{"compound": "ZrAlN2", "space_group": "I41/amd", "method": "r²SCAN", "enthalpy of formation [eV per atom]": -1.41}
{"compound": "Sc2CoAg", "space_group": "P4/mmm", "system": "at 6 GPa", "method": "HSE06", "calculated energy gap [eV]": 0.00}
{"compound": "perovskite MgKF3", "space_group": "Pm-3m", "system": "shear strain of +2.25% between the [001] and [110] directions", "measured": "unstrained MgKF3 (Pm-3m): thermal conductivity 10 W/(m K) (295 K)", "method": "r²SCAN", "wavenumber of the lowest-lying optical phonon at the Brillouin zone centre (negative if imaginary) [cm⁻¹]": 156.7, "direction-averaged lattice contribution to the thermal conductivity at 300 K [W m⁻¹ K⁻¹]": 7.699, "directionally averaged lattice thermal conductivity at 300 K without isotope scattering [W m⁻¹ K⁻¹]": 7.770}
{"compound": "HfCu2Rb2S4", "space_group": "C222", "method": "HISS+SOC", "remark": "doubtful", "directionally averaged hole effective mass (harmonic mean) [m_e]": 1.693}
{"compound": "VMo3", "space_group": "Immm", "method": "PET-MAD-S 1.6 (machine-learned potential)", "wavenumber of the lowest-lying optical phonon at the Brillouin zone centre (negative if imaginary) [cm⁻¹]": 166.3}
{"compound": "K2FrF3", "space_group": "P-3m1", "method": "HSE06", "remark": "without LO-TO splitting", "ω_max(Γ) [cm⁻¹]": 264}
{"compound": "Ag2CaSiS3Se", "space_group": "P1", "method": "r²SCAN", "crystallographic density D_x [g/cm3]": 4.300, "mean distance to the closest neighbouring atom [Å]": 2.336, "lattice parameter a [Å]": 6.070, "length of lattice vector b [Å]": 6.074, "unit-cell edge length c [Å]": 6.115, "average distance from the Ca site to its 8 nearest neighbors [Å]": 3.163}
{"compound": "Sn7C", "space_group": "Pmm2", "system": "under uniaxial strain of +0.75% in the [001] direction", "method": "PBEsol", "density of states N(E) averaged over approximately E_F ± 0.2 eV [states/eV per atom]": 0.222, "ΔE vs. the undeformed cell [meV/atom]": 0.198, "σ (uniaxial, tension positive) [GPa]": 0.313}
{"compound": "Hg2MgTe3", "space_group": "I-4m2", "method": "r²SCAN", "enthalpy of formation [eV per atom]": -0.48}
{"compound": "CuTiHf", "space_group": "I4mm", "system": "uniaxially strained by +3% along [100], zero transverse strain", "method": "HSE06", "density of states N(E) averaged over approximately E_F ± 0.2 eV [states/eV per atom]": 0.368, "mean Fermi velocity ⟨v_F⟩ [10⁵ m/s]": 4.257, "ΔE vs. the undeformed cell [meV/atom]": 9.169, "σ (uniaxial, tension positive) [GPa]": 5.723}
{"compound": "Ta2W4Mo", "space_group": "R-3m", "method": "rev-vdW-DF2", "calculated energy gap [eV]": 0.00}
{"compound": "Ni3ScB2", "space_group": "P6/mmm", "method": "LDA", "density of states N(E) averaged over approximately E_F ± 0.4 eV [states/eV per atom]": 0.602}
{"compound": "MoVP", "space_group": "P-62m", "method": "HSE06", "remark": "doubtful: it includes the strain energy of another functional's geometry", "enthalpy of formation [eV per atom]": -0.66}
{"compound": "BaRhGeSi2", "space_group": "I4mm", "method": "HSE06", "calculated energy gap [eV]": 0.00}
{"compound": "GaAg2Sr", "space_group": "R-3m", "system": "under uniaxial strain of -1.6% in the [1-100] direction", "method": "SevenNet-0 (machine-learned potential)", "remark": "without LO-TO splitting", "ω_max(Γ) [cm⁻¹]": 144}
{"compound": "SnRbS2F", "space_group": "P21/m", "method": "PET-MAD-S 1.6 (machine-learned potential)", "enthalpy of formation [eV per atom]": -1.54}